Calculated properties

With SevenNet-0 (machine-learned potential), we obtain for A15 PtV<sub>3</sub> in Pm-3n (-1.5% biaxial strain in the (110) plane) an average volume per atom of 14 Å^3/atom. Measurements on unstrained PtV3 (Pm-3n) find a volume of 13.95 Å³/atom (diffraction). With r2SCAN meta-GGA, we obtain for PdTe2 in P-3m1 (at 4 GPa) a lattice parameter a of 4.018 Å, a c of 5.048 Å, a ρ of 8.506 g/cc, an average nearest-neighbor distance ⟨d<sub>NN</sub>⟩ of 2.697 Å, a shortest Te–neighbor distance in the first coordination shell of 2.697 Å and a distance from Te to its farthest first-shell neighbor of 2.697 Å. When PdTe2 (CdI2 type, P-3m1) at ambient pressure is measured, the density is 8.29 g/cm³ (polycrystal). When PdTe2 (P-3m1) at ambient pressure is measured, a = 4.037, c = 5.13 Å (X-ray diffraction). Calculations on ordered Ta<sub>0.5</sub>Nb<sub>0.5</sub>Co<sub>2</sub> in P-6m2 with DFT (PBEsol) yield an electronic density of states near the Fermi level (within about 0.4 eV) of 1.386 states/eV per atom, a spin polarization P close to the Fermi level of -8.93 % and a highest spin moment of any atom of 0.776 μB. With DFT (PBE), we obtain for Zr<sub>4</sub>CAs<sub>4</sub> in I4/mmm (-3.6% biaxial strain in the (001) plane) an E(ε) − E(0) of 28.12 meV/atom and a mean in-plane stress (negative in compression) of -4.983 GPa. Calculations on PtHfS<sub>4</sub> in P2/m with PBE+D3(BJ) yield a lattice parameter a of 5.634 Å, a unit cell dimension b of 3.590 Å, a c of 5.862 Å, a ρ of 7.035 g/cc, an average nearest-neighbor distance ⟨d<sub>NN</sub>⟩ of 2.441 Å and a β angle of the conventional unit cell of 92.29 degrees. With PBE+D3(BJ), we obtain for MgS in F-43m an average volume per atom of 22 Å^3/atom. Experimentally, MgS (Fm-3m) has a volume of 17.61 Å³/atom (diffraction). Calculations on KYHf2O6 in I-42m with HSE06@PBE yield a calculated energy gap of 6.0 eV. Calculations on orthorhombic KCNS with HSE06@PBE yield a calculated direct band gap of 5.336 eV. With DFT (PBEsol), we obtain for InScN2 in P3m1 a compression modulus of 139 GPa. With DFT (PBE), we obtain for NbZrPbBaO<sub>6</sub> in Pmmm an electronic density of states near the Fermi level (within about 0.2 eV) of 0.305 states/eV per atom. Calculations on Cu<sub>2</sub>CaO<sub>2</sub> in I4<sub>1</sub>/amd with PET-OMAD-S (machine-learned potential) yield an average volume per atom of 13 Å^3/atom. With PBE+D3(BJ), we obtain for VBiAs<sub>2</sub>Cl<sub>2</sub> in Pm an average volume per atom of 24 Å^3/atom. With DFT (PBE), we obtain for MoVTi<sub>2</sub>N<sub>4</sub> in Cm (+1.2% biaxial strain in the (010) plane) a lattice parameter a of 10.10 Å, a unit cell dimension b of 2.939 Å, a c of 5.346 Å, a ρ of 6.372 g/cc, an average nearest-neighbor distance ⟨d<sub>NN</sub>⟩ of 2.047 Å and a shortest V–neighbor distance in the first coordination shell of 2.017 Å. With DFT (PBEsol), we obtain for AgNa<sub>3</sub>O<sub>3</sub> in P4<sub>2</sub>/mnm an average volume per atom of 14 Å^3/atom. Calculations on V<sub>3</sub>WSeTe<sub>7</sub> in Pm (-0.5% biaxial strain in the (001) plane) with r2SCAN+rVV10 yield a distance from Te to its farthest first-shell neighbor of 2.824 Å and a strain perpendicular to the (001) plane of 0.354 %. Calculations on Au<sub>3</sub>CsO<sub>2</sub> in P-3m1 (-1.5% biaxial strain in the (10-10) plane) with DFT (PBE) yield a lattice parameter a of 6.226 Å, a c of 5.175 Å, a ρ of 7.342 g/cc, an average nearest-neighbor distance ⟨d<sub>NN</sub>⟩ of 2.339 Å, a shortest O–neighbor distance in the first coordination shell of 2.038 Å and a distance from O to its farthest first-shell neighbor of 2.043 Å. Calculations on ordered In<sub>0.25</sub>Ga<sub>0.25</sub>Al<sub>0.5</sub>N in P-42m (-0.5% biaxial strain in the (001) plane) with DFT (PBEsol) yield a calculated direct band gap of 1.901 eV. Calculations on Al<sub>2</sub>InP<sub>3</sub> in Cmc2<sub>1</sub> (-1.5% biaxial strain in the (001) plane) with CHGNet 0.3.0 (machine-learned potential) yield an E(ε) − E(0) of 1.636 meV/atom and a mean in-plane stress (negative in compression) of -0.804 GPa. Calculations on CsCl-type ZrCu (+3% biaxial strain in the (111) plane, other dimensions held) with DFT-LDA yield an average nearest-neighbor distance ⟨d<sub>NN</sub>⟩ of 2.764 Å, a shortest Cu–neighbor distance in the first coordination shell of 2.764 Å and a distance from Cu to its farthest first-shell neighbor of 2.838 Å. Calculations on Ti<sub>3</sub>S<sub>2</sub>Se<sub>2</sub>Te<sub>2</sub> in C2/m with PET-MAD-S 1.6 (machine-learned potential) (remark: doubtful: it includes the strain energy of another functional's geometry) yield an enthalpy of formation of -1.2 eV/atom. Calculations on ordered MoS<sub>0.25</sub>Te<sub>1.75</sub> in Pm with rev-vdW-DF2 yield an effective mass of electrons of 0.62 m0. With HSE06 hybrid DFT, we obtain for NbInPb<sub>2</sub>O<sub>6</sub> in Pmm2 (on the lattice of Pb2InVO6) a calculated energy gap of 3.2 eV. Calculations on Ti<sub>3</sub>LaBa<sub>2</sub>O<sub>8</sub> in P4/mmm with MACE-MPA-0 (machine-learned potential) (remark: without LO-TO splitting) yield a highest phonon wavenumber at q = 0 (without LO–TO splitting) of 480 cm⁻¹. Calculations on ordered W<sub>0.75</sub>Mo<sub>0.25</sub>Ge<sub>0.25</sub>Si<sub>1.75</sub> in Amm2 with revTPSS yield an electronic density of states near the Fermi level (within about 0.4 eV) of 0.131 states/eV per atom.